Simulation summary

PET-OMat-S (machine-learned potential) gives wurtzite CdTe (biaxially strained by +2% in the (0001) plane) an E(ε) − E(0) of 5.685 meV/atom and an average of the two in-plane principal stresses (tension taken as positive) of 1.232 GPa.
DFT (PBEsol) gives ZrTiO4 [#12] (ε = +2.4% along [010], all other strain components zero) a harmonic average of the effective mass of holes over crystal directions of 2.721 m_0, an E(ε) − E(0) of 5.914 meV/atom and a uniaxial tensile stress (negative in compression) of 6.290 GPa.
DFT-LDA gives RbCdGeAs2 [P-1] a me* of 0.30 m_0.
DFT (PBEsol) predicts that MgCdZn2O4 [Cm] has a harmonic average of the effective mass of holes over crystal directions of 0.535 m_0.
DFT (PBEsol) gives InCuO [#15] (under 4 GPa) an electronic density of states near the Fermi level (within about 0.4 eV) of 0.203 states/eV per atom.
In the lab, BiNbO4 (P-1) at ambient pressure shows a volume of 13.55 Å³/atom (diffraction). vdW-DF-C09 gives BiNbO4 [#119] (under 5 GPa) an atomic volume of 15.5 Å3/atom.
In the lab, unstrained CaF2 (fluorite, Fm-3m) shows a smallest direct gap of 11.7 eV (single crystal, Γ15-Γ1 interband transition, above exciton peak, reflection spectra). GW (G₀W₀@PBE) predicts that cubic CaF2 (+2% biaxial strain parallel to (001), zero out-of-plane strain) has a calculated direct gap Eg,dir of 10.55 eV.
MACE-MPA-0 (machine-learned potential) predicts that CoAg [#221] has an atomic volume of 14.7 Å3/atom.
rev-vdW-DF2 gives CuAl2 [#139] (biaxially strained by +2.4% in the (001) plane) an electronic density of states near the Fermi level (within about 0.2 eV) of 0.371 states/eV per atom and a Fermi velocity averaged over the Fermi surface of 10.97 10⁵ m/s.
DFT (PBE) predicts that InPS4 [#82] (uniaxial [100] strain of +2%) has an E(ε) − E(0) of 0.580 meV/atom and a uniaxial tensile stress (negative in compression) of 0.408 GPa.
DFT (PBEsol) predicts that In3GaTe4 [#97] (biaxially strained by +1.5% in the (001) plane) has an atomic volume of 30.1 Å3/atom.
DFT (PBE) predicts that Dy10FeGa3 [P63/mmc] has a lattice parameter a of 9.465 Å and a lattice parameter c of 9.436 Å.